First-principles data

Task: estimate the BEEF-vdW result for a neutral He interstitial in La6AsP2Se3 (C2/m) (36-atom cell).
Answer: DOS within ~0.4 eV of EF 0.462 states/eV per atom

Task: estimate the DFT (r2SCAN) result for AgAl2Au2Sr(11-20) surface (P-3m1, no. 164) (slab thickness = 8.8 Å).
Answer: DOS within ~0.2 eV of EF 0.479 states/eV per atom

Task: estimate the PBE0 result for ReGe5N6O3 (P1) (far pair) (remark: doubtful: it includes the strain energy of another functional's geometry).
Answer: defect pairing energy (negative when pairing is favourable) -0.068 eV

Task: estimate the PBEsol+SOC result for O3ScV (R-3, no. 148).
Answer: DOS within ~0.2 eV of EF 0.578 states/eV per atom, maximum local spin moment 1.767 Bohr magnetons and maximum on-site orbital magnetic moment (absolute value) 0.053 Bohr magnetons

Q: What does hybrid DFT (HSE06) give for Cd substituting for Ca (14-fold site) in Ca9Sn3O2 (P-3m1) (1 in 18)?
A: The calculated energy of the lowest unoccupied state relative to the highest occupied state is 0.029 eV.

Task: estimate the DFT (r2SCAN) result for a neutral Rh vacancy defect in CaO6Rh2 (P-31m, no. 162) (27-atom cell, μi = μi(pure element)) (remark: doubtful).
Answer: formation enthalpy 6.30 eV

Task: estimate the DFT-PBEsol result for a neutral O vacancy defect (site 1 of 2) in OZr4 (R-3, no. 148) (zirconium-rich, 30 atoms/cell).
Answer: formation enthalpy -0.07 eV

Q: What does DFT (r2SCAN) give for a Cu dopant on a Mn site in cubic perovskite thallium manganese chloride (Pm-3m, no. 221) (1 in every 6 substituted)?
A: The length of lattice vector a is 4.972 Å, the ⟨dNN⟩ (dopant site, 6-fold coordination) is 2.460 Å and the per-atom volume change ΔV/V0 is -1.862 %.

Q: What does DFT (r2SCAN) give for an In dopant on a Zn site in HgSe2Zn (I-42d, no. 122) (1 in every 8 substituted)?
A: The length of lattice vector a is 6.002 Å, the lattice parameter c is 11.79 Å, the ⟨dNN⟩ (dopant site, 4-fold coordination) is 2.621 Å and the per-atom volume change ΔV/V0 is 2.751 %.

As measured, undoped LuVO4 (I41/amd) has a band gap of 3.87 eV (luminescence excitation spectra).
Q: What does hybrid DFT (HSE06) give for an Ag dopant on a vanadium site in scheelite-type lutetium orthovanadate (I4_1/a, no. 88) (1 in every 4 substituted) (remark: doubtful)?
A: The calculated largest spacing between adjacent energy levels near the Fermi level is 1.803 eV.

Q: What does r²SCAN+rVV10 give for LuCo2Ge2 (I4/mmm)?
A: The DOS within ~0.2 eV of EF is 0.457 states/eV per atom.

Q: What does r²SCAN+SOC give for AlC4Ga3Lu4 (Cm, no. 8) (remark: doubtful: it includes the strain energy of another functional's geometry)?
A: The E_form is -0.55 eV/atom.

Task: estimate the hybrid DFT (HSE06) result for HgK2Te2 (C2/m, no. 12).
Answer: volume per atom 46.1 Å³ per atom

Q: What does DFT (r2SCAN) give for F6PdSr(11-20) surface (R-3m, no. 166) (slab thickness = 3.6 Å)?
A: The surface energy γ is 0.27 J/m^2.

Task: estimate the optB86b-vdW result for ScIrGa (Pnma).
Answer: DOS within ~0.4 eV of EF 0.543 states/eV per atom

Task: estimate the DFT (r2SCAN) result for Cd3S3SeZn(010) surface (Cm, no. 8) (slab thickness = 4.1 Å).
Answer: EA 3.53 eV

Task: estimate the optPBE-vdW result for IrO4Sc(001) surface (P2_1/c, no. 14) (slab thickness = 10.5 Å).
Answer: DOS within ~0.2 eV of EF 0.641 states/eV per atom

Q: What does DFT-PBEsol give for neutral H at an interstitial site in Nb4Ru (P-1, no. 2) (35-atom supercell)?
A: The DOS within ~0.4 eV of EF is 0.751 states/eV per atom.

Q: What does hybrid DFT (HSE06) give for Ta4W5(101) surface (I4/mmm, no. 139) (slab thickness = 12.1 Å) (remark: doubtful: it includes the strain energy of another functional's geometry)?
A: The surface energy γ is 3.63 J/m^2.

Task: estimate the DFT-PBEsol result for CoPtO4 (I41md).
Answer: DOS within ~0.4 eV of EF 0.641 states/eV per atom, degree of spin polarisation around EF -8.68 % and maximum local spin moment 0.774 Bohr magnetons

Task: estimate the hybrid DFT (HSE06) result for a neutral Al vacancy (site 2 of 2) in TiAl2 (P63/mmc) (36-atom cell).
Answer: DOS within ~0.4 eV of EF 0.445 states/eV per atom

Task: estimate the PBEsol+D3(BJ) result for a Sb dopant on a Ge site in GeN4SnZn2 (I-4, no. 82) (1 in every 5 substituted).
Answer: calculated largest spacing between adjacent energy levels near the Fermi level 0.522 eV and calculated energy of the lowest unoccupied state relative to the highest occupied state 0.000 eV

Q: What does r²SCAN+SOC give for a Li dopant on a Zn site in Au3SrZn2 (P6/mmm, no. 191) (x_Li = 8.33%)?
A: The DOS within ~0.4 eV of EF is 0.382 states/eV per atom.

Q: What does DFT (r2SCAN) give for a Lu dopant on a Mn site in L21 Co2GaMn (1 in every 8 substituted)?
A: The DOS within ~0.4 eV of EF is 0.812 states/eV per atom, the degree of spin polarisation around EF is 5.45 %, the total spin moment ms of the cell is 31.17 Bohr magnetons and the maximum local spin moment is 3.063 Bohr magnetons.

In experiments on TiSi2 (Fddd), the work function is 4 eV (approximate mid-value of reported values).
Q: What does DFT-PBEsol give for the (110) surface of C49 TiSi2 (Cmcm) (13.6 Å film)?
A: The vacuum work function is 3.42 eV.

Q: What does SevenNet-l3i5 (machine-learned potential) give for a Pd dopant on a Ni site in NiRuSi2Sr (I-4m2, no. 119) (1 in every 5 substituted)?
A: The energy of substitution is -0.42 eV.

Q: What does DFT (r2SCAN) give for a neutral H interstitial in Nb2Pt9Au (P4/mmm) (24-atom cell, from the pure elements)?
A: The formation enthalpy is 0.62 eV.

Task: estimate the hybrid DFT (HSE06) result for a neutral B vacancy defect in B2GdRu3 (P6/mmm, no. 191) (36-atom cell, μi = μi(pure element)) (remark: doubtful: it includes the strain energy of another functional's geometry).
Answer: formation enthalpy 2.68 eV

Q: What does DFT (r2SCAN) give for cuprous oxide(101) surface (P4_32_12, no. 96) (slab thickness = 7.0 Å) (remark: doubtful: the cells may differ in a second way, such as a distortion that only some of them made, so their differences needn't come from the stated change)?
A: The surface energy γ is 0.32 J/m^2.

Q: What does PET-MAD-S 1.6 (machine-learned potential) give for Cu4S6SnZr (Cm, no. 8)?
A: The volume per atom is 19.8 Å³ per atom.

Q: What does SevenNet-0 (machine-learned potential) give for VFe3Mn2Ge2N2 (Fmm2)?
A: The Debye temperature derived from elastic moduli is 302.8 K.

Task: estimate the HISS result for the (010) surface of InGa3N3As (Cm) (8.7 Å film).
Answer: calculated smallest direct gap 1.574 eV